We ran r2SCAN on O3 Pa1 Tl1 (space group Pm-3m) and found that its incompressibility is 147 GPa.
We ran HSE06 on Al1 La1 O6 Sr1 Ti1 (space group F-43m) and found that its calculated lowest direct bandgap is 4.46 eV.
When a (110)-oriented Al1 Be2 Ir1 surface (space group Fm-3m) is calculated with PBEsol, the work function Φ is 4.89 eV.
We ran r²SCAN+rVV10 on CH2O2F2·HF (space group P-1) and found that its enthalpy of formation is -1.49 eV per atom.
When Ag1 Dy1 Rh1 Sc1 (space group F-43m) is calculated with r2SCAN, the r2SCAN electron-phonon resistivity at room temperature in the lowest-resistivity direction is 16.08 micro-ohm cm, the resistivity anisotropy ρ_max/ρ_min (r2SCAN) is 1.00, the Ziman resistivity ρe-ph at T = 77 K (r²SCAN) is 3.28 micro-ohm cm, the temperature coefficient of resistivity (TCR) due to electron-phonon scattering at room temperature, calculated with r2SCAN is 0.346 % per K, the Drude relaxation time at room temperature (r2SCAN) is 10.4 fs and the unscreened plasma frequency ωp from the r²SCAN functional is 5.40 eV.
We ran r2SCAN on Ca2 Co3 N3 Sr1 (space group P42/mmc) and found that its V/N is 15.5 Å³ per atom.
When Al1 B1 Li2 Mg1 Te5 (space group C2221) is calculated with B3LYP, the calculated band gap Eg is 3.24 eV.
We ran r2SCAN on Bi1 O4 V1 (space group Cm) and found that its V/N is 14.8 Å³ per atom. As measured, Bi1 O4 V1 (Pbcn) has a volume of 13.46 Å³/atom (diffraction).
We ran r2SCAN on Bi1 Rh3 Sn2 (space group P-62m) and found that its bulk resistivity at room temperature is 16.8 micro-ohm cm.
When ordered Hf0.75Zr0.25Ta2Sb0.75As0.25 (space group Pmm2) is calculated with r2SCAN, the theoretical density is 13.39 g/cc, the energy above the convex hull of competing phases is 23 meV per atom, the energy of cohesion is 6.56 eV per atom and the DOS(EF) is 0.46 per eV per atom.
When ordered Mg0.25Hg0.25Zn0.5Se (space group I-42m) is calculated with r²SCAN+rVV10, the theoretical density is 5.62 g/cc, the energy above the convex hull of competing phases is 29 meV per atom and the energy of cohesion is 2.91 eV per atom.
When ordered Sr0.5Ca0.5O (space group R-3m) (temperature: 300, grain: 20, mass of: Sr, mass: 40.1) is calculated with Boltzmann equation in r²SCAN, with Sr's mass set to 40.1, the wave-like tunneling fraction of the lattice thermal conductivity at room temperature from the Boltzmann transport equation in r2SCAN with the mass of one element altered is 1.68 %, the relative weight of four-phonon processes in the scattering of heat-conducting phonons at room temperature after changing the mass of one atomic species (r2SCAN Boltzmann transport) is 11.9 %, the phonon mean free path at 50% cumulative lattice thermal conductivity at room temperature (BTE, r2SCAN, one element's mass changed) is 20.2 nm, the a-axis lattice thermal conductivity κ_lat at room temperature with mass substitution on one element (r2SCAN, phonon BTE) is 13.01 W m⁻¹ K⁻¹, the b-axis lattice thermal conductivity at room temperature (BTE, r2SCAN) with the atomic mass of one element changed is 13.01 W m⁻¹ K⁻¹ and the phonon thermal conductivity in the c direction at room temperature from the BTE with r2SCAN force constants and one element assigned a different mass is 14.32 W m⁻¹ K⁻¹.